First-principles data

According to r2SCAN, Sr₂GaGeP [P2₁/m, No. 11] has a magnetic moment per atom of 0.00 Bohr magnetons per atom. At the r2SCAN, with independent particles level, GdCu₄In [F-43m, No. 216] shows an extinction coefficient k of the film at 193 nm of 2.05 and a film n at 193 nm of 1.01. At the r2SCAN+rVV10 level, cesium pentafluorotellurate(IV) [Pnma, No. 62] shows a magnetic moment per atom of 0.00 Bohr magnetons per atom. At the r2SCAN level, Ba₄OF₃ [R-3m, No. 166] shows a rigidity modulus of 23 GPa and an elastic modulus of 59 GPa. At the rev-vdW-DF2 level, bismuth disulfide [C2/m, No. 12] shows a magnetic moment per atom of 0.00 Bohr magnetons per atom. According to r2SCAN+rVV10, the (100) facet of AcIr₂In₂ [P4/nmm, No. 129] has an electron work function of 3.81 eV. At the r2SCAN level, 2H-CuAlO2 [P63/mmc] shows a mass density of 5.15 g/cc, a ΔE vs. competing phases of -28 meV per atom and a cohesive energy of 5.58 eV atom⁻¹. Experimentally, CuAlO2 (rhombohedral, R-3m) has a density of 5.104 g/cm³ (X-ray). According to HSE06, Mg₂CdZnS₄ [Pmn2₁, No. 31] has a computed direct band gap of 3.60 eV. At the r2SCAN+rVV10 level, Tl₂Cu₂ZrS₄ [C2/m, No. 12] shows a maximum M_2 (longitudinal acoustic mode) of 415.70 10⁻¹⁵ s³/kg, a Brillouin figure (n⁷p²/ρv)_max of 10207.5 10⁻⁹ m² s/kg, a pressure dependence of the mean index of refraction d⟨n⟩/dP of 35.45 10⁻³ per GPa and a max. stress optical coefficient (SOC) of 71.07 per TPa. At the r2SCAN+rVV10 level, In₃Te₂Se₂ [C2/m, No. 12] shows an ω_p,a of 2.60 eV, a Drude plasma frequency for E ∥ b of 3.78 eV, a Drude plasma frequency for E ∥ c of 3.94 eV and a max. eigenvalue of the ω_p tensor of 3.94 eV. At the r2SCAN level, Er2Ni3B6 [Cmmm] shows a rigidity modulus of 151 GPa and an elastic modulus of 362 GPa. At the Boltzmann equation in r2SCAN level, CdZn₃Se₄ [I-42m, No. 121] (temperature: 300) shows a κ_l,avg at T = 300 K (r²SCAN) of 8.2 W/(m K), a smallest principal value of the lattice thermal conductivity tensor at 300 K from the Boltzmann transport equation with r²SCAN of 7.94 W/(m K), a ratio of maximum to minimum directional lattice thermal conductivity at 300 K from the Boltzmann transport equation with the r2SCAN functional of 1.05, a mean phonon Γ/ω at 300 K (r2SCAN BTE) of 1.31 % and a ratio of coherence conductivity κ_c to total lattice thermal conductivity κ_L at 300 K (BTE with the r2SCAN functional) of 1.67 %. According to HSE06, CuGaSeS [I2₁2₁2₁, No. 24] has an aa component of the lattice thermal conductivity tensor at 300 K (phonon Boltzmann equation, DFT-HSE06) of 6.30 W/(m K), a HSE06 phonon thermal conductivity in the b direction at 300 K from Boltzmann transport theory of 6.61 W/(m K), a c-axis lattice thermal conductivity at 300 K from the Boltzmann transport equation with HSE06 of 6.71 W/(m K), a κ-weighted median phonon MFP (HSE06, BTE, 300 K) of 149.4 nm, a Tr(κ_L)/3 of the isotope-pure crystal at 300 K from the phonon Boltzmann equation with HSE06 of 6.59 W/(m K) and a Γ_4ph/Γ_total of heat-carrying modes (300 K, BTE, HSE06) of 13.0 %. At the r2SCAN level, MnFeAs [P-62m] shows a bulk modulus B_0 of 85 GPa. According to r2SCAN+U, CaMo₂O₄ [Fd-3m, No. 227] has a frequency of the softest optical mode at the Brillouin-zone center of 132 cm-1. At the PBEsol level, ScCoGe [Pnma, No. 62] shows a rigidity modulus of 73 GPa and an elastic modulus of 188 GPa. At the r2SCAN level, defect chalcopyrite cadmium gallium telluride [I-4, No. 82] shows an electronic contribution to the dielectric constant from r2SCAN of 8.52. According to optB86b-vdW, lead(IV) sulfide [P6₃mc, No. 186] has a volume per atom of 23.7 A^3/atom. According to r2SCAN, Mg₂Mn₃AlS₈ [C2/m, No. 12] (remark: the magnetic order is undecided) has a magnetic moment per atom of 0.27 Bohr magnetons per atom. At the HSE06 level, SbSiTe₃ [R-3, No. 148] shows a computed E_g of 0.92 eV. Measurements on it find a band gap of 0.6 eV (powder, optical absorption edge). According to r2SCAN, MgCd2Se2S [Cmc21] has an optical dielectric constant of 5.26, a frequency of the softest optical mode at the Brillouin-zone center of 41 cm-1 and a maximum zone-center phonon frequency with LO-TO splitting of 364 cm-1. According to r2SCAN, TiV₅C₄ [C2/m, No. 12] has a mass density of 5.55 g/cc, a ΔE vs. competing phases of 80 meV per atom, a cohesive energy of 6.45 eV atom⁻¹ and a density of states at the Fermi energy of 0.52 per eV per atom. At the r2SCAN+rVV10 level, Sc₄Bi₃Se [P-6m2, No. 187] shows a rigidity modulus of 41 GPa and an elastic modulus of 102 GPa. At the r2SCAN+D4 level, ferroelectric lithium tantalate [R3c, No. 161] shows a magnetic moment per atom of 0.00 Bohr magnetons per atom.